Computed values

According to PET-OMat-S (machine-learned potential), VSnGe [P3112] (remark: without LO-TO splitting) has a highest Γ-point phonon frequency of 246 cm⁻¹.
According to MACE-MPA-0 (machine-learned potential), PtFe<sub>15</sub> [Pm-3m, no. 221] (remark: without LO-TO splitting) has a highest Γ-point phonon frequency of 266 cm⁻¹.
At the PBEsol level, NbWCr<sub>2</sub> [Fm-3m, no. 225] (remark: without LO-TO splitting) shows a highest Γ-point phonon frequency of 288 cm⁻¹.
At the PBEsol level, UAsTe [P4/nmm] (+4.5% biaxial strain in the (001) plane, other dimensions held) (remark: without LO-TO splitting) shows a highest Γ-point phonon frequency of 174 cm⁻¹.
At the MACE-MPA-0 (machine-learned potential) level, Hg<sub>2</sub>Mn<sub>3</sub>Se<sub>4</sub>Te [Imm2, no. 44] (remark: without LO-TO splitting) shows a highest Γ-point phonon frequency of 196 cm⁻¹.
At the PBEsol level, trigonal K<sub>2</sub>GeF<sub>6</sub> ((0001) plane strained biaxially by +2.4%, remaining dimensions unchanged) (remark: without LO-TO splitting) shows a highest Γ-point phonon frequency of 574 cm⁻¹. Experiment gives unstrained K2GeF6 (P-3m1) a highest zone-centre phonon of 630 cm⁻¹ (powder, Raman).
According to rVV10, ZrTi<sub>2</sub>SnS<sub>8</sub> [P3m1, no. 156] (remark: without LO-TO splitting) has a highest Γ-point phonon frequency of 357 cm⁻¹.
According to MACE-MPA-0 (machine-learned potential), Sc<sub>2</sub>SnO [P6<sub>3</sub>/mmc, no. 194] (remark: without LO-TO splitting) has a highest Γ-point phonon frequency of 320 cm⁻¹.
According to PBEsol, Zr<sub>2</sub>Fe<sub>2</sub>Cu [C2/c, no. 15] (remark: without LO-TO splitting) has a highest Γ-point phonon frequency of 306 cm⁻¹.
At the SevenNet-0+D3(BJ) (machine-learned potential) level, Sr<sub>3</sub>VN<sub>3</sub> [Cmcm, no. 63] (remark: without LO-TO splitting) shows a highest Γ-point phonon frequency of 688 cm⁻¹.
At the PBEsol level, CaCoPdGe2 [I-4m2] (remark: without LO-TO splitting) shows a highest Γ-point phonon frequency of 262 cm⁻¹.
At the PBEsol level, HfZr<sub>2</sub>Cu [P4/mmm, no. 123] (remark: without LO-TO splitting) shows a highest Γ-point phonon frequency of 181 cm⁻¹.
At the Stillinger-Weber (force field) level, ZnHgSSe [P3m1, no. 156] (-1.5% equibiaxial strain in (10-10)) (remark: without LO-TO splitting) shows a highest Γ-point phonon frequency of 415 cm⁻¹.
According to PET-OMat-S (machine-learned potential), La<sub>2</sub>PdGa<sub>3</sub> [Fmmm, no. 69] (remark: without LO-TO splitting) has a highest Γ-point phonon frequency of 217 cm⁻¹.
At the PET-MAD-S 1.6+D3(BJ) (machine-learned potential) level, Na4ZnSb2 [R-3m] (remark: without LO-TO splitting) shows a highest Γ-point phonon frequency of 301 cm⁻¹.
According to SevenNet-l3i5 (machine-learned potential), Eu<sub>2</sub>Pt [Fm-3m, no. 225] (remark: without LO-TO splitting) has a highest Γ-point phonon frequency of 100 cm⁻¹.